Calculated properties

Compound	Symmetry	Case	Functional	Remark	Result	experiment
wurtzite GaP	-	-	AM05	-	average electron effective mass 0.17 mₑ	GaP (F-43m): electron mass 0.254 m_e
SbAl5P3As3	Cm	-	r²SCAN	doubtful: it includes the strain energy of another functional's geometry	ΔH_f -0.5 eV/atom	-
Bi1 Sb5 Sn3 Te12	-	two-dimensional structure	PBE0@PBE	-	calculated band gap 1.5 eV	-
barium chromium oxide (BaCrO2)	P4/mmm	(001) in-plane biaxial strain of -3%	GGA-PBEsol	-	net spin moment 0.0 μB per atom	-
triclinic NiV2O6	-	+2% strain applied along the [001] axis	PET-OMat-S (machine-learned potential)	-	volume 12 Å^3/atom	unstrained NiV2O6 (P-1): volume 10.88 Å³/atom (diffraction)
Cd5 Se5 Te1 Zn1	Cm	-	GGA-PBEsol	-	volume 28 Å^3/atom	-
sulvanite-type Cu3TaS4	-	using the Cu3TaSe4 cell parameters	HSE	-	calculated minimum direct band gap 3.491 eV	-
HfIn3N4	Pm-3m	-	GGA-PBEsol	doubtful	ΔH_f -0.2 eV/atom	-
cadmium zinc sulfide (CdZnS2)	P-4m2	-	DFT-LDA	-	lowest zone-center optical phonon frequency (negative if imaginary) 64.32 cm-1; ε_∞ (isotropic average) 6.365; mean long-wavelength refractive index 2.523	-
Ge1 Hf1 O8 Ti1 Zr1	I-4	-	SevenNet-0+D3(BJ) (machine-learned potential)	without LO-TO splitting	top zone-centre optical mode 739 cm-1	-
scandium thallium telluride (ScTlTe2)	I4/mcm	-	GGA-PBEsol	without LO-TO splitting	top zone-centre optical mode 266 cm-1	-
ruthenium cobalt silicide (RuCoSi4)	P4/mmm	-	GGA-PBEsol	-	mean density of states in a window of roughly ±0.2 eV centred on E_F 0.441 states/eV per atom	-
In2AlAs3	P3m1	-1.2% uniaxial strain along [11-20]	GGA-PBEsol	-	lattice constant a 4.205 Å; lattice parameter c 10.32 Å; ρ_calc 5.100 g/cm^3; average nearest-neighbor distance ⟨d_NN⟩ 2.535 Å; minimum first-shell coordination distance d_min of In 2.594 Å; longest center-to-vertex distance in the In coordination polyhedron 2.637 Å	-
C2 Si1 Zr1	P3m1	-	rev-vdW-DF2	doubtful	average electron effective mass 0.79 mₑ	-
rock-salt ScN	-	ε_biax = +3.6% in the (001) plane, all other strains zero	PW91	-	strain energy per atom 39.83 meV/atom; mean in-plane normal stress in the tension-positive convention 14.09 GPa	-
C	R-3m	(0001) in-plane biaxial strain of +2.4%	rev-vdW-DF2	-	strain energy per atom 36.55 meV/atom; mean in-plane normal stress in the tension-positive convention 25.70 GPa	-
Cs4TiGeCl12	R-3m	at 8 GPa	GGA-PBE	-	volumetric strain -28.36 %	-
Ge1 P8 Si5	Pm	(010) in-plane biaxial strain of -3%	SevenNet-0 (machine-learned potential)	-	strain energy per atom 11.97 meV/atom; mean in-plane normal stress in the tension-positive convention -2.998 GPa	-
In6 N5 P1	P3m1	-	r²SCAN	-	ΔH_f -0.1 eV/atom	-
Ruddlesden-Popper Ba3Zr2S7	I4/mmm	ε_biax = -2.4% in the (001) plane, all other strains zero	r2SCAN+D3(BJ)-ATM	-	average electron effective mass 0.24 mₑ	-
Ge1 S1	R3m	-	GGA-PBE	-	lowest zone-center optical phonon frequency (negative if imaginary) 125.2 cm-1	-
PtNiAl3	P3m1	-0.5% biaxial strain in the (11-20) plane	PET-OMat-S (machine-learned potential)	-	strain energy per atom 0.643 meV/atom; mean in-plane normal stress in the tension-positive convention -1.377 GPa	-
CaSnO3	R3m	at 8 GPa	GGA-PBEsol	-	calculated band gap 2.1 eV	CaSnO3 (Pnma) at ambient pressure: optical gap 4.44 eV (at an unstated temperature)
CuAu-ordered Ga2PAs	P-4m2	-0.5% strain applied along the [001] axis	GGA-PBEsol	-	lowest zone-center optical phonon frequency (negative if imaginary) 85.38 cm-1	-